Simulation summary

We ran DFT (LDA) on Fe6PtGe (space group P4/mmm) and found that its D(E) averaged from about 0.4 eV below to about 0.4 eV above EF is 1.081 states/eV per atom, its spin polarisation in the vicinity of the Fermi level is -16.38 % and its maximum local spin moment is 2.438 μ_B.
When the (110) surface of NiSi2 (space group Fm-3m) (5.8 Å film) is calculated with DFT-PBE, the average nearest-neighbor distance is 2.338 Å, the geometric slab thickness excluding atomic radii is 3.978 Å and the separation of the closest pair of atoms is 2.314 Å.
We ran optB86b-vdW on the (11-20) surface of Cd2MgS3 (space group P3m1) (4.1 Å film) (remark: doubtful: it includes the strain energy of another functional's geometry) and found that its specific surface energy is 0.53 J/m².
We ran r2SCAN+D3(BJ) on YZrCl2 (space group R3m) and found that its D(E) averaged from about 0.2 eV below to about 0.2 eV above EF is 0.776 states/eV per atom and its Fermi velocity averaged over the Fermi surface is 1.136 10⁵ m/s.
When a neutral N vacancy (site 5 of 8) in GeSi5N8 (space group Pm) (28-atom cell, from the pure elements) is calculated with DFT-PBE (remark: doubtful), the ΔEf is 5.38 eV.
When Bi4 S1 Sb2 Te8 (space group No. 12) is calculated with r2SCAN+rVV10, the theoretical energy gap is 0.42 eV.
We ran MACE-MPA-0 (machine-learned potential) on Mg1 O2 Zn1(010) surface (space group No. 26) (slab thickness = 5.6 Å) and found that its specific surface energy is 1.17 J/m².
We ran DFT-r2SCAN on C2 Nb1 Sc1(11-20) surface (space group No. 166) (slab thickness = 4.8 Å) and found that its DOS at the Fermi level is 0.489 states/eV per atom.
When S substituting for B (SB) (site 1 of 2) in B8 Sc3 Y1 (space group No. 191) (1 out of 16) is calculated with AM05 (remark: doubtful: it includes the strain energy of another functional's geometry), the substitution energy E_sub is 0.16 eV.
We ran DFT-r2SCAN on Li2Ga2SiGe (space group P-4m2) and found that its shear modulus (VRH average) is 48.38 GPa, its E_VRH is 115.0 GPa, its mixing energy relative to LiGaSi and LiGaGe in the F-43m structure is 0.971 meV per atom, its Poisson's ratio from the Hill-averaged bulk and shear moduli is 0.189, its longitudinal wave velocity of the polycrystalline aggregate is 5.558 km/s and its isotropic aggregate VS is 3.443 km/s.
When Co1 Ge1 Pt1 Si1(100) surface (space group No. 31) (slab thickness = 5.2 Å) is calculated with DFT-r2SCAN, the average nearest-neighbor distance is 2.296 Å, the geometric slab thickness excluding atomic radii is 3.495 Å and the separation of the closest pair of atoms is 2.220 Å.
We ran DFT-PBE on a neutral W vacancy (VW) (site 2 of 3) in Nb1 S4 Se4 W3 (space group No. 156) (36-site supercell) and found that its D(E) averaged from about 0.4 eV below to about 0.4 eV above EF is 0.372 states/eV per atom.
When Ga substituting for Zn (site 1 of 2) in MgCd3Zn2O6 (space group P3m1) (1 in 6) is calculated with DFT-r2SCAN, the unit-cell edge length a is 3.388 Å, the lattice constant c is 16.96 Å, the average bond length at the dopant site (4 nearest neighbors) is 1.900 Å and the lattice volume change on a per-atom basis is -0.084 %.
We ran revTPSS on Hf3 N5 Zr2 (space group No. 71) (remark: doubtful: it includes the strain energy of another functional's geometry) and found that its E_form is -1.86 eV/atom.
As measured, Sb (R-3m) has a work function of 4.55 eV (polycrystal, preferred literature value). When rhombohedral elemental antimony(0001) surface (space group No. 166) (slab thickness = 11.1 Å) is calculated with DFT-PBE, the vacuum work function is 4.40 eV.
We ran DFT-PBEsol on tantalum monoboride(001) surface (space group No. 225) (slab thickness = 9.2 Å) and found that its D(E) averaged from about 0.2 eV below to about 0.2 eV above EF is 0.206 states/eV per atom.
We ran DFT-PBE on a neutral Al vacancy (VAl) (6-fold site) in Al3 O6 Y1 (space group No. 12) (30-site supercell) and found that its net spin magnetisation per cell is 3 μ_B and its maximum local spin moment is 0.356 μ_B.
When Ni3 Pd1(110) surface (space group No. 47) (slab thickness = 8.3 Å) is calculated with DFT-r2SCAN (remark: doubtful: it includes the strain energy of another functional's geometry), the specific surface energy is 1.78 J/m².
When the (010) surface of CoNiB (space group Ima2) (4.9 Å film) is calculated with DFT-PBEsol, the vacuum work function is 4.43 eV.
When Mn1 Sb2 Si1(11-20) surface (space group No. 156) (slab thickness = 4.0 Å) is calculated with DFT (LDA), the total magnetic moment per atom is 1.24 μB/atom.
In experiments on bulk Sb2SeTe2 (R-3m), the band gap is 0.34 eV (296 K, optical transmission). We ran DFT-HSE06 on a sheet of Sb2SeTe2 (space group R3m) (3 layers) and found that its theoretical minimum direct band gap is 0.247 eV.
When Ge substituting for In (GeIn) (site 2 of 3) in Ga1 In3 Se4 (space group No. 156) (Ge doping level: 16.7%) is calculated with DFT (LDA), the theoretical ε(lowest unoccupied) − ε(highest occupied) is 0.000 eV.
When Co1 Lu1 Mn1 Si2(100) surface (space group No. 119) (slab thickness = 3.9 Å) is calculated with DFT-PBE, the D(E) averaged from about 0.2 eV below to about 0.2 eV above EF is 0.790 states/eV per atom, the spin polarisation in the vicinity of the Fermi level is -20.85 % and the maximum local spin moment is 3.185 μ_B.
We ran DFT-PBE on As1 Nb2 P1(010) surface (space group No. 44) (slab thickness = 5.1 Å) and found that its vacuum work function is 4.38 eV.